At the PBEsol+D3(BJ) level, InGaAlP3 (Cm) (remark: doubtful: it includes the strain energy of another functional's geometry) shows a formation energy per atom of -0.33 eV atom⁻¹. At the r2SCAN meta-GGA level, WO3 (P-421m) (+1.2% biaxial strain in the (001) plane) shows a strain energy Es of 2.001 meV atom⁻¹ and an average in-plane normal stress (+ tensile, − compressive) of 1.747 GPa. According to r2SCAN meta-GGA, SiO2 (P6_222) (-1% biaxial strain in the (10-10) plane) (remark: doubtful) has a mh* (harmonic average over directions) of 2.441 mₑ. According to GGA-PBEsol, Ir has a volume of 14.0 Å^3/atom. Experimentally, it has a volume of 14.15 Å³/atom (diffraction). At the GGA-PBE level, NbV3In2B (Fd-3m) shows a magnetic moment of 0.00 Bohr magnetons per atom. At the GGA-PBEsol level, Mg4SSeTe2 (Pm) (Pm order with 62% unlike pairs) shows an a of 6.987 angstrom, a cell length b of 4.346 angstrom, a unit-cell parameter c of 7.505 angstrom, a mass per unit volume of 3.377 g/cm3 and a mean nearest-neighbour distance of 2.568 angstrom. At the HSE06@PBE level, a sheet of GeSb2Te4 (+0.75% biaxial strain in its plane) (remark: doubtful) shows an IP of 4.69 eV. According to r2SCAN meta-GGA, Ta2NbMoP4 (P3m1) has an a of 3.303 angstrom, a unit-cell parameter c of 13.11 angstrom, a mass per unit volume of 9.041 g/cm3, a mean nearest-neighbour distance of 2.507 angstrom, a minimum distance from Mo to its nearest neighbors of 2.470 angstrom and a longest Mo–X distance (X = first-shell neighbor) of 2.471 angstrom. At the GW (G0W0 from PBE) level, m-HfO2 shows a computed E_gap of 5.67 eV. In experiments on HfO2 (P21/c), the band gap is 6.0 eV (monoclinic, approximate). According to r²SCAN+rVV10, TiO2 (Fm-3m) (on the lattice of ZrO2) has a computed lowest direct band-gap energy E_dir of 1.747 eV. In experiments on unstrained TiO2 (anatase, I41/amd), the smallest direct gap is 3.5 eV. According to GGA-PBEsol, ferroelectric LiNbO3 (R3c) (-2% uniaxial strain along [1-100]) has a lowest zone-center optical phonon frequency (negative if imaginary) of 150.6 cm-1, an average high-frequency dielectric constant of 5.449 and a directionally averaged long-wavelength refractive index of 2.334. When unstrained LiNbO3 (R3c) is measured, the electronic permittivity is 4.5 (single crystal, at 1060 nm, square of refractive index at 1.06 um) and the refractive index is 2.23. At the EAM (force field) level, CoNi3Al4 (R-3m) (+3% biaxial strain in the (0001) plane) shows a volume of 12.0 Å^3/atom.